We ran rev-vdW-DF2 on BP (space group P-6m2) and found that its bulk modulus K is 71 GPa. In experiments on BP (zinc blende, F-43m), the bulk modulus is 173 GPa (elastic measurements).